Simulation summary

Within DFT-HSE06, the (100) surface of HfZrAg (P4/nmm) (7.7 Å film) is found to have a calculated band gap of 0.00 eV. Within DD-RSH-CAM, beryllium zinc sulfide (BeZnS2) (Cm) is found to have a calculated band gap of 4.39 eV. the Mo-Ni compound MoNi4 (I4/m) was studied in DFT (LDA), where its calculated band gap equals 0.00 eV. Measurements on it find a band gap of 0 eV (metallic, no gap). The (10-10) facet of magnesium lead selenide (MgPb2Se3) (P-3m1) (3.6 Å thick layer) was studied in SG4, where its calculated band gap equals 0.84 eV. Within DFT (LDA), the Ga-Al compound Ga8Al3 (C2/m) is found to have a calculated band gap of 0.00 eV. Within DFT-HSE06, the (001) facet of Ir-Co compound Ir2Co (C2/m) (12.0 Å thick layer) is found to have a calculated band gap of 0.00 eV. V2PtNi8 (C2/m) was studied in DFT-PBEsol, where its calculated band gap equals 0.00 eV. The (110) facet of Fe-Pt-Pd compound FePt4Pd (P4/mmm) (3.9 Å thick layer) was studied in DFT-HSE06, where its calculated band gap equals 0.00 eV. Within PBEsol+DMFT, niobium chromium silicide (NbCrSi) (P-62m) is found to have a calculated band gap of 0.00 eV. The (11-20) facet of Mn-Fe-Co compound Mn3Fe2Co2 (R-3m) (3.6 Å thick layer) was studied in DFT-PBEsol (remark: doubtful), where its calculated band gap equals 0.00 eV. magnesium scandium tin silicide (MgSc2SnSi) (Pmc21) was studied in LAK, where its calculated band gap equals 0.00 eV. the Fe-Ni compound FeNi2 (P-62m) was studied in PBEsol+DMFT, where its calculated band gap equals 0.00 eV. The (100) facet of ordered Cs0.5Rb0.5BiS2 (C2) (11.8 Å thick layer) was studied in DFT-HSE06, where its calculated band gap equals 2.65 eV. Within DFT-HSE06, the Au-Zn compound Au5Zn2 (C2/c) is found to have a calculated band gap of 0.00 eV. BaCuAgO2 (C2/c) was studied in DFT (LDA), where its calculated band gap equals 1.73 eV. A thin (001)-oriented layer of zirconium niobium carbide (Zr4NbC4) (approximately 9 Å thick, indexed in the ordered unit cell, with Ge on the outermost C sites) was studied in DFT-HSE06, where its calculated band gap equals 0.00 eV. InSb2Te4 (C2/m) was studied in r2SCAN+D3(BJ), where its calculated band gap equals 0.00 eV. Within HSE12s, Ca3Mg2In3 (Immm) is found to have a calculated band gap of 0.00 eV. The (001) facet of InTa4Se4S4 (F-43m) (10.4 Å thick layer) was studied in TM, where its calculated band gap equals 0.00 eV. Within DFT-HSE06, a thin (001)-oriented layer of Y-Sc compound Y3Sc2 (thickness ≈ 8 Å, indexed as {11-21} in the underlying hexagonal cell) is found to have a calculated band gap of 0.00 eV. Within DFT-HSE06, the (001) surface of Ir2O2F3 (C2/c) (13.6 Å film) is found to have a calculated band gap of 0.00 eV. Within sX-LDA, potassium silver gold arsenide (K3AgAu2As2) (C2/m) is found to have a calculated band gap of 1.46 eV. Within HISS, the (010) facet of ordered Cd0.75Zn0.25Se0.75Te0.25 (Cm) (6.4 Å thick layer) is found to have a calculated band gap of 2.94 eV. Within DFT-HSE06, the (100) surface of CaMnOS (Cmc21) (7.5 Å film) (remark: not the ground state; doubtful: the cells may differ in a second way, such as a distortion that only some of them made, so their differences needn't come from the stated change) is found to have a calculated band gap of 2.68 eV.